| Formula | Space group | Case | Theory | Calculated band gap [eV] | expt. |
|---|---|---|---|---|---|
| H1 Na1 O1 | P21/m, No. 11 | - | GW (G₀W₀@PBEsol) | 6.26 | - |
| Hf1 O6 Pb1 Sn1 Sr1 | Pmmm, No. 47 | - | DFT (PBE) | 3.25 | - |
| AlN | - | sheet, +1.6% uniaxial strain along a shortest lattice vector | GLLB-SC | 6.04 | - |
| ilmenite AgSbO3 | - | - | DFT (PBEsol) | 0.00 | band gap = 2.5 eV (ilmenite, ceramic, 300 K, spectroscopic ellipsometry) |